Simulation summary

| formula | space group | system | theory | V/N [Å3/atom] | lab value |
|---|---|---|---|---|---|
| trigonal GaZn2Cu3 | P3m1, No. 156 | - | r²SCAN | 12.8 | - |
| K2Pd3Te4 | Fddd | - | HSE06 | 30.9 | - |
| triclinic VNiCs4O6 | P-1, No. 2 | - | r²SCAN+U | 24.1 | - |
| rhombohedral Y2Si7O2 | R-3m, No. 166 | - | r²SCAN | 18.5 | - |
| tetragonal Ni2TiSc | P4/mmm, No. 123 | - | r²SCAN | 14.6 | - |
| rhombohedral PF3 | R3m, No. 160 | - | r²SCAN+rVV10 | 16.8 | - |
| rhombohedral Cu3LiK6Si2As6 | R32, No. 155 | - | r²SCAN+rVV10 | 24.7 | - |
| trigonal Sn2GeTe3 | P3m1, No. 156 | - | r²SCAN+rVV10 | 30.3 | - |
| tetragonal Mo2TaN | P4/nmm, No. 129 | - | r²SCAN | 13.2 | - |
| hexagonal Os3WB8 | P63/mmc, No. 194 | - | r²SCAN | 9.1 | - |
| rhombohedral MoC6 | R-3m, No. 166 | treated as non-magnetic | r²SCAN | 7.9 | - |
| TiCo6Be2Ga3 | Immm | - | r²SCAN | 10.9 | - |
| SrSnAs2 | I-42d | - | HSE06+D3 | 28.1 | - |
| cubic Tl2GaTiAs3O12 | P213, No. 198 | - | r²SCAN | 13.9 | - |
| KVMoO6 | Cm | - | r²SCAN+rVV10 | 12.8 | - |
| rhombohedral SrSbO3 | R-3, No. 148 | - | HSEsol | 14.0 | - |
| trigonal Sn2Sr | P-3m1, No. 164 | - | r²SCAN | 33.1 | - |
| monoclinic GaTlCs2Te4 | C2, No. 5 | - | r²SCAN | 44.2 | - |
| monoclinic Na3MgFe2P3O12 | C2/c, No. 15 | - | r²SCAN+U | 11.2 | - |
| triclinic Hf2YbSmSi8C3N11 | P1, No. 1 | - | r²SCAN | 11.3 | - |
| triclinic HBO2 | P1, No. 1 | - | r²SCANh | 6.9 | HBO2 (P21/c): volume 8.79 Å³/atom (183 K, diffraction) |
| triclinic VGaBe2O6 | P-1, No. 2 | - | r²SCAN | 8.8 | - |
| orthorhombic ordered Hf2BeGe0.5Si0.5Te | Imm2, No. 44 | - | r²SCAN+rVV10 | 19.0 | - |
| orthorhombic Ir5In3S12 | Imma, No. 74 | - | r²SCAN+rVV10 | 20.1 | - |